{"compound": "tetragonal Co4IrNiAl6", "space_group": "P4mm, no. 99", "method": "SevenNet-l3i5 (machine-learned potential)", "cell volume per atom [Å3/atom]": 12.0}
{"compound": "orthorhombic Ni5B2", "space_group": "Cmmm, no. 65", "system": "without spin polarization", "method": "HSE06", "cell volume per atom [Å3/atom]": 9.0}
{"compound": "tetragonal Mo2N", "method": "SCAN", "cell volume per atom [Å3/atom]": 11.9, "experiment": "volume 11.76 Å³/atom (diffraction)"}
{"compound": "orthorhombic C", "space_group": "Cmcm, no. 63", "method": "r2SCAN", "cell volume per atom [Å3/atom]": 6.1, "experiment": "C (Fd-3m): volume 5.67 Å³/atom (303 K, diffraction)"}